DFT results

HISS gives Mn$_{3}$Al$_{2}$Nb in P4/mmm a calculated VBM–CBM gap of 0.00 eV.

GAM predicts that Zn2GeO4 in I-42m (on the lattice of Zn2SiO4) has a calculated VBM–CBM gap of 2.62 eV. Experimentally, unstrained Zn2GeO4 (R-3) has a band gap of 4.68 eV.

evGW0@r2SCAN predicts that Al$_{3}$InP$_{4}$ in P-4m2 (at p = 2 GPa) has a calculated VBM–CBM gap of 2.33 eV.

LDA (VWN) gives KAlO2 in P63/mmc a calculated VBM–CBM gap of 4.39 eV.

HSEsol+SOC gives LaZn$_{3}$Ca$_{2}$ in P4/mmm a calculated VBM–CBM gap of 0.00 eV.

DFT-HSE06 gives PtRuO$_{4}$ in Cmmm ((001)-plane biaxial strain: -2.4%) (remark: doubtful: the run may have ended in a false, metastable or unconverged electronic or spin state) a calculated VBM–CBM gap of 0.00 eV.

DFT-PBEsol predicts that AgCNS in Pnnm has a calculated VBM–CBM gap of 2.17 eV. Experiment gives AgCNS (C2/c) a band gap of 3.4 eV (powder, nanostructure, diffuse reflectance).

DFT-r2SCAN predicts that Ga$_{2}$AlInAs$_{4}$ in I-4 has a calculated VBM–CBM gap of 1.10 eV.

DFT (LDA) gives K$_{3}$SbTe$_{4}$ in I-43m (remark: doubtful: the gap is so narrow that the bands may be crossed or inverted) a calculated VBM–CBM gap of 0.05 eV.

LDA (VWN) predicts that Sr2Cu2HgO2Se2 in I4/mmm has a calculated VBM–CBM gap of 0.00 eV.

DFT-r2SCAN predicts that SnIn$_{2}$MgAs$_{4}$ in I-42m has a calculated VBM–CBM gap of 0.60 eV.

DFT-HSE06 predicts that Al$_{5}$Ir in Pmmm ((010)-plane biaxial strain: +1.6%) has a calculated VBM–CBM gap of 0.00 eV.

HISS predicts that Sr$_{3}$BaO$_{4}$ in Pm-3m ((001)-plane biaxial strain: +2%, cell clamped out of plane) has a calculated VBM–CBM gap of 4.54 eV.

HISS+SOC gives Al$_{3}$GaAs$_{2}$Sb$_{2}$ in P3m1 (+3.38% shear deformation between [0001] and [11-20]) a calculated VBM–CBM gap of 0.51 eV.

DD-RSH-CAM predicts that ZnSiS$_{3}$ in R-3 has a calculated VBM–CBM gap of 3.01 eV.

evGW@r2SCAN gives KSe in Immm a calculated VBM–CBM gap of 3.91 eV.

DFT (LDA) gives NiPd$_{2}$Ta in P4/mmm ((001)-plane biaxial strain: -3.6%) a calculated VBM–CBM gap of 0.00 eV.

DFT (LDA) predicts that Al$_{3}$Ag in Pmmm (in the NiAl$_{3}$ lattice) has a calculated VBM–CBM gap of 0.00 eV.

DFT (LDA) gives MoZnO$_{4}$ in I4$_{1}$/a a calculated VBM–CBM gap of 1.34 eV. In the lab, MoZnO4 (wolframite, P2/c) shows a band gap of 3.22 eV.

DFT-HSE06 gives AgLaBaS$_{3}$ in Cmcm (+3% uniaxial strain parallel to [001]) a calculated VBM–CBM gap of 2.69 eV.

DFT-HSE06 gives Zn$_{2}$Cu$_{4}$HfMg in P4/mmm a calculated VBM–CBM gap of 0.00 eV.

AM05+SOC gives 1T-TiSe$_{2}$ a calculated VBM–CBM gap of 0.00 eV. Experimentally, it has a band gap of 0.07 eV.

r2SCAN50 gives CdRbP in P6$_{3}$/mmc a calculated VBM–CBM gap of 3.13 eV.

DFT-PBEsol predicts that Mo2GeSi3 in C2 (on the lattice of Ti2GeSi3) has a calculated VBM–CBM gap of 0.00 eV.